{"formula": "Cu3GeO4", "sg": "R3m", "xc": "r²SCAN", "remark": "the magnetic order is undecided", "largest atomic moment [μB]": 0.28, "magnetisation [T]": 0.12, "size of the spin polarisation at Fermi level [%]": 100, "lead of parallel spins over the best other order [meV per magnetic atom]": 0.0}
{"formula": "actinium oxide (Ac2O3)", "sg": "C2/m", "measured": "Ac2O3 (P-3m1): volume = 18.16 Å³/atom (diffraction)", "xc": "r²SCAN", "volume [Å³ per atom]": 18.5}
{"formula": "scandium zirconium nitride Sc5Zr3N8", "sg": "R-3m", "xc": "r²SCAN", "London penetration depth without defects in r2SCAN, with any correction for spin-orbit coupling [nm]": 39, "coherence length without defects in r2SCAN, with any correction for spin-orbit coupling [nm]": 2009, "product of λ and the phonons' mean square energy in r2SCAN, with any correction for spin-orbit coupling [meV²]": 912, "logarithmic mean energy of the phonons that couple in r2SCAN, with any correction for spin-orbit coupling [meV]": 43.4}
{"formula": "intermetallic LuYCo4", "sg": "P-3m1", "xc": "r²SCAN", "formation energy [eV per atom]": -0.14}
{"formula": "intermetallic Sr3LuBi3", "sg": "P2_13", "case": "temperature: 300", "xc": "r2SCAN+rVV10", "lattice thermal conductivity in its best direction at 300 K by the Boltzmann equation in r2SCAN [W/(m K)]": 0.62, "mean lattice thermal conductivity with one isotope of each element at 300 K by the Boltzmann equation in r2SCAN [W/(m K)]": 0.62, "share of the heat-carrying phonons' scattering that is by four-phonon collisions at 300 K by the Boltzmann equation in r2SCAN [%]": 13.3, "free path beyond which half of the heat is carried at 300 K by the Boltzmann equation in r2SCAN [nm]": 7.3, "lattice thermal conductivity along a at 300 K by the Boltzmann equation in r2SCAN [W/(m K)]": 0.62, "lattice thermal conductivity along b at 300 K by the Boltzmann equation in r2SCAN [W/(m K)]": 0.62}
{"formula": "orthorhombic calcium manganite", "xc": "r2SCAN+U", "free path beyond which half of the heat is carried at 300 K by the Boltzmann equation in r2SCAN+U [nm]": 40.5, "share of the heat-carrying phonons' scattering that is by four-phonon collisions at 300 K by the Boltzmann equation in r2SCAN+U [%]": 7.0}
{"formula": "Sn2AsTe", "sg": "R-3m", "xc": "rev-vdW-DF2", "formation energy [eV per atom]": -0.17}
{"formula": "scandium rhenium carbide Sc3ReC4", "sg": "Immm", "xc": "r²SCAN", "shear modulus [GPa]": 136, "Young's modulus [GPa]": 333}
{"formula": "PbSc2Te3Se", "sg": "Pnma", "xc": "r²SCAN", "shear modulus [GPa]": 23, "Young's modulus [GPa]": 58}
{"formula": "thallium lutetium scandium telluride Tl2LuSc5Te10", "sg": "C2/m", "xc": "HSE06", "formation energy [eV per atom]": -1.30}
{"formula": "sodium lead telluride Na2Pb2Te3", "sg": "R-3m", "xc": "r2SCAN+rVV10", "lowest optical vibration at Γ [cm⁻¹]": 34, "highest vibration at Γ, with the longitudinal shift [cm⁻¹]": 186, "mean frequency of the polar vibrations [cm⁻¹]": 36}
{"formula": "lanthanum titanium oxide La2Ti4O11", "sg": "P2_1", "xc": "r²SCAN", "formation energy [eV per atom]": -3.43}
{"formula": "Lu3GeS2", "sg": "Immm", "xc": "r²SCAN", "ratio of the second-greatest to the greatest of the three principal plasma energies": 0.92, "share of sunlight that a flat surface absorbs [%]": 58, "transmittance of daylight through a film 10 nm thick [%]": 49, "plasmonic quality −ε1/ε2 at 633 nm": 0.00, "reflectance at 633 nm [%]": 29, "contrast of the reflectance between polarisations at 633 nm [points]": 3}
{"formula": "calcium aluminum selenide CaAl2Se4", "sg": "Cccm", "xc": "r2SCAN+rVV10", "net magnetic moment [μB per atom]": 0.00}
{"formula": "GaAl(BO3)2", "sg": "P2/c", "xc": "HSE06", "calculated band gap [eV]": 7.05}
{"formula": "beryllium aluminum boride Be5Al3B4", "sg": "P-43m", "case": "spin-orbit: if heavy", "xc": "linear response in r2SCAN", "electron-phonon coupling λ": 0.26}